First-principles data

## monoclinic Pt2SSe3 (space group Cm)
r2SCAN+D3(BJ) results
N(E) within ~0.2 eV of E_F: 0.056 states/eV per atom

## tetragonal K4Sr4AsPBi2 (space group I4mm)
DFT-r2SCAN results
remark: doubtful
harmonic average of the effective mass of holes over crystal directions: 1.327 mₑ

## C40 titanium disilicide (space group P6_222)
PET-MAD-S 1.6 (machine-learned potential) results
V/N: 13.9 Å³ per atom
measured: TiSi2 (Fddd): volume = 14.14 Å³/atom (diffraction)

## orthorhombic LaNiIn2Si (space group Imm2), on the lattice of LaPdIn2Si
MACE-MPA-0 (machine-learned potential) results
remark: without LO-TO splitting
ω_max(Γ): 279 cm^-1

## orthorhombic W3VSi4 (space group Pmmm)
DFT (LDA) results
V/N: 13.7 Å³ per atom

## ZnTe (zinc telluride), +1.5% shear strain between [001] and [110]
DFT-r2SCAN results
⟨d_NN⟩: 2.641 Å
minimum first-shell coordination distance d_min of Zn: 2.641 Å
distance from Zn to its farthest first-shell neighbor: 2.654 Å

## Pt (platinum), +0.5% biaxial strain in the (110) plane
PET-OMAD-S (machine-learned potential) results
V/N: 15.0 Å³ per atom
measured: unstrained Pt (Fm-3m): volume = 15.08 Å³/atom (diffraction)

## trigonal Mg2SeTe (space group P3m1)
PBE0 results
calculated smallest direct gap: 3.283 eV

## trigonal CsNaMoCl6 (space group P312), -1.2% biaxial strain in the (0001) plane
r2SCAN+rVV10 results
net magnetization: 0.22 μB per atom

## trigonal TiTaNb2C2 (space group P3m1)
PET-OMAD-S (machine-learned potential) results
V/N: 13.5 Å³ per atom

## rhombohedral SnSe2 (tin(IV) selenide) (space group R-3m), at 6 GPa
DFT (LDA) results
remark: without LO-TO splitting
ω_max(Γ): 251 cm^-1

## orthorhombic Mn2GeSe4 (space group Cmmm)
DFT-r2SCAN results
remark: not the ground state
net magnetization: 0.00 μB per atom

## hexagonal RbScTe2 (space group P6_3/mmc)
PET-OMAD-S (machine-learned potential) results
remark: without LO-TO splitting
ω_max(Γ): 240 cm^-1

## bct Si (space group I4/mmm), at 6 GPa
DFT-HSE06 results
calculated energy gap: 0.58 eV
measured: Si (diamond-type) at ambient pressure: band gap = 1.1 eV (indirect)

## LiBa4AgC2O10 (space group I-42m)
DFT-HSE06 results
V/N: 14.6 Å³ per atom

## cubic Ba2ZrSnO6 (space group Fm-3m), at 6 GPa
MS-B86bl results
V/N: 14.2 Å³ per atom

## monoclinic Sc2Mn2RuSn (space group C2/m)
PET-OMat-S (machine-learned potential) results
maximum phonon frequency at Γ (simulation cell): 242.3 cm^-1
energy of mixing ΔE_mix (reference states: Sc2Ru3Sn and Sc2Mn3Sn, both in space group P-3m1): -24.32 meV per atom

## ZnLaLuSiO6 (space group R3)
HSE06+BSE results
BSE refractive index at 589 nm: 2.112

## In5GaAs3PSb2 (space group P1)
DFT-r2SCAN results
mean As–neighbor distance (4 nearest neighbors): 2.625 Å

## Zr2Ti2GeSi (space group P4mm)
DFT-PBEsol results
elastic stiffness constant C33: 294.9 GPa
elastic stiffness constant C44: 86.19 GPa
Poisson's ratio ν_H in the Hill approximation: 0.286
polycrystalline longitudinal elastic wave velocity v_l: 6.226 km s⁻¹
polycrystalline shear wave velocity: 3.407 km s⁻¹
Θ_D (elastic): 436.6 K

## monoclinic Fe2CoPd3 (space group P2/m)
DFT-PBEsol results
V/N: 13.0 Å³ per atom

## Al2PAs (space group Pmc21)
DFT-r2SCAN results
unit-cell parameter a: 3.932 Å
lattice parameter b: 6.811 Å
c-axis length: 6.463 Å
calculated density: 3.067 g cm⁻³
⟨d_NN⟩: 2.391 Å
minimum first-shell coordination distance d_min of Al: 2.370 Å

## monoclinic Pb4Se2TeS (space group Cm)
DFT-PBEsol results
remark: doubtful
average electron effective mass: 0.11 mₑ

## monoclinic C2HgN2S2 (space group P2_1/c)
OFR2 results
calculated smallest direct gap: 2.561 eV